DFT results

Task: estimate the LAK result for neutral interstitial F in Si9C in I-4, #82 (30-atom cell).
Answer: theoretical width of the largest electronic gap close to EF 1.307 eV and theoretical energy separation between the highest filled and lowest empty states 0.000 eV

Q: What does DFT-LDA give for a neutral native Ag interstitial in Ba2Ag4BiAs3 in P-4m2, #115 (30-atom cell)?
A: The N(E) within ~0.4 eV of EF is 0.230 states/eV per atom.

Task: estimate the HISS result for the (11-20) facet of PbSnPo2 in R-3m, #166 (9.2 Å film).
Answer: theoretical energy gap 0.82 eV

Task: estimate the r2SCAN+SOC result for neutral Ga on the Ag site (site 1 of 3) in La2Ag4ZnGa3 in P-4m2, #115 (30-atom cell).
Answer: N(E) within ~0.4 eV of EF 0.554 states/eV per atom

Task: estimate the r2SCAN meta-GGA result for a neutral Al vacancy (site 8 of 9) in Pt4Cu2Al9 in P3m1 (45-atom cell).
Answer: N(E) within ~0.4 eV of EF 0.204 states/eV per atom

Q: What does r2SCAN meta-GGA give for substitutional In on the Ga site (site 2 of 3) in U2RuGa8 in P4/mmm, #123 (3.12% In) (remark: not the ground state)?
A: The N(E) within ~0.4 eV of EF is 0.538 states/eV per atom, the spin polarisation of the electronic states near the Fermi level is 19.94 %, the net spin magnetization integrated over the cell is 19.27 μB and the largest atomic spin magnetic moment is 2.221 μB.

Q: What does HSE06 hybrid DFT give for NaIBr3 in P-1 (remark: doubtful)?
A: The harmonic average of the effective mass of holes over crystal directions is 0.864 m0.

Q: What does HSE06 hybrid DFT give for a film, in (100) orientation, of Rh3Pt7 (about 14 Å thick ({110} on the underlying cubic axes))?
A: The theoretical energy gap is 0.00 eV.

Q: What does MS1 give for neutral K on the La site in KLaFe2O6 in P4/mmm, #123 (40-atom cell, from the pure elements) (remark: doubtful: it includes the strain energy of another functional's geometry)?
A: The formation enthalpy is 7.43 eV.

Q: What does r2SCAN meta-GGA give for a neutral native vanadium interstitial in VPd3Au12 in P4/mmm, #123 (32-atom cell)?
A: The spin polarisation of the electronic states near the Fermi level is 8.33 %, the net spin magnetization integrated over the cell is 3.071 μB and the largest atomic spin magnetic moment is 2.693 μB.

Task: estimate the GFN1-xTB (tight binding) result for the neutral Se vacancy (site 2 of 5) in TiPt2SSe5 in P3m1, #156 (36-atom cell) (remark: doubtful: it relaxed to a cell whose proportions differ from the given one's by over 8%).
Answer: N(E) within ~0.4 eV of EF 0.983 states/eV per atom

Q: What does HSE06 hybrid DFT give for a film, in (11-20) orientation, of FePt2Au (about 8 Å thick)?
A: The N(E) within ~0.2 eV of EF is 0.274 states/eV per atom, the spin polarisation of the electronic states near the Fermi level is -30.83 % and the largest atomic spin magnetic moment is 3.452 μB.

Q: What does r2SCAN meta-GGA give for substitutional Er on the Nb site in Mg3Nb6O11 in P-3m1, #164 (1 in 12) (remark: doubtful)?
A: The net spin magnetization integrated over the cell is 1.25 μB and the largest atomic spin magnetic moment is 2.816 μB.

Task: estimate the TASK result for the (100) surface of Fe2PdNi2 in P4/mbm (10.1 Å film).
Answer: magnetic moment 1.65 μB per atom

Task: estimate the r2SCAN+D3(BJ) result for the (100) facet of BaZnTiSe4 in P4/nbm, #125 (4.1 Å film).
Answer: electron affinity (EA) 3.55 eV

Task: estimate the HLE17 result for Pt2Pd7 in P-31m, #162.
Answer: N(E) within ~0.4 eV of EF 1.765 states/eV per atom

Q: What does optB88-vdW give for substitutional Cd on the Al site (site 2 of 3) in InGaAl3P5 in P1, #1 (1 in 12) (remark: doubtful: it includes the strain energy of another functional's geometry)?
A: The ΔE_sub is 2.11 eV.

Q: What does HSE06 hybrid DFT give for substitutional Ge on the Sn site in chalcopyrite CdSnP2 (1 in 10)?
A: The theoretical width of the largest electronic gap close to EF is 1.204 eV and the theoretical energy separation between the highest filled and lowest empty states is 1.204 eV.
Measurements on undoped CdSnP2 (chalcopyrite, I-42d) find a band gap of 1.16 eV.

Q: What does r2SCAN meta-GGA give for Li3Ag4Au4 in Cm, #8?
A: The N(E) within ~0.4 eV of EF is 0.248 states/eV per atom and the Li3Au8–Li3Ag8 mixing energy (C2/m endmembers as reference) is -44.39 meV per atom.

Q: What does HSE12s give for the (10-11) facet of V2Ru in P-3m1, #164 (10.7 Å film)?
A: The electron work function is 3.94 eV.

Q: What does r2SCAN meta-GGA give for a neutral Mg-on-Rh antisite (site 4 of 4) in Mg3LaRh8 in Cm (36-atom cell)?
A: The displacement d_max of the most displaced host atom is 0.112 angstrom.

Q: What does HSE06 hybrid DFT give for the (010) facet of CdZnS2 in Pmc21, #26 (20.6 Å film)?
A: The theoretical energy gap is 2.70 eV.

Q: What does r2SCAN+rVV10 give for neutral Ti on the Ba site (site 1 of 2) in Ba3Ti2MnO9 in P-3m1, #164 (45-atom cell, from the pure elements) (remark: doubtful: the cell's symmetry or starting geometry may have kept it from a lower structure)?
A: The formation enthalpy is 4.36 eV.

Task: estimate the r2SCAN meta-GGA result for MnFe6Ga in P-6m2, #187.
Answer: magnetic moment 2.52 μB per atom

Task: estimate the GGA-PBEsol result for a film, in (110) orientation, of Ti2NbSb (about 10 Å thick (on the ordered crystal's own axes), with Bi for the outermost Sb).
Answer: electron work function 4.23 eV

Task: estimate the r2SCAN meta-GGA result for SiSe2 in I-42d, #122.
Answer: shear modulus (VRH average) 17.37 GPa, VRH Young's modulus 42.23 GPa, Hill-averaged Poisson ratio 0.215, speed of sound (longitudinal, polycrystalline) 3.507 km s⁻¹, polycrystalline transverse sound velocity 2.112 km s⁻¹ and Debye temperature from elastic constants 233.4 K

Q: What does GLLB-SC give for Ta2O5 in C2/m, #12?
A: The CBM effective mass is 0.93 m0.

Q: What does r2SCAN meta-GGA give for the (100) facet of Al2BP3 in Imm2, #44 (7.2 Å film)?
A: The surface energy γ is 0.96 J/m².

Task: estimate the r2SCAN+rVV10 result for the (10-10) facet of Sc3RuAl3Sn2 in P-62m, #189 (6.0 Å film).
Answer: surface energy γ 1.38 J/m²

Q: What does r2SCAN meta-GGA give for Y2TaNbN4O2 in C2?
A: The V/N is 12.5 Å³/atom.

Q: What does r2SCAN meta-GGA give for In3AsS3 in P1, #1?
A: The unit-cell edge length a is 4.081 angstrom, the b-axis length is 7.133 angstrom and the lattice parameter c is 7.178 angstrom.

Task: estimate the GGA-PBEsol result for PbGeO3 in Pm-3m, #221.
Answer: bulk modulus 180 GPa
In experiments on it, the bulk modulus is 196 GPa (powder, Birch-Murnaghan fit to diamond-anvil-cell P-V data).